Calculated properties

compound; space group; case; observed; theory; unit-cell parameter a [Å]; c-axis length [Å]; density [g/cc]; mean distance to the closest neighbouring atom [Å]; shortest W nearest-neighbour distance [Å]; longest W bond length in the first coordination shell [Å]
Y6WO12; R-3, No. 148; pressure: 4 GPa; "Y6WO12 (Fm-3m) at ambient pressure: density = 6000 kg/m³; Y6WO12 (R-3) at ambient pressure: a = 9.751, c = 9.332 Å (diffraction)"; r2SCAN; 9.691; 9.253; 6.019; 2.084; 1.935; 1.935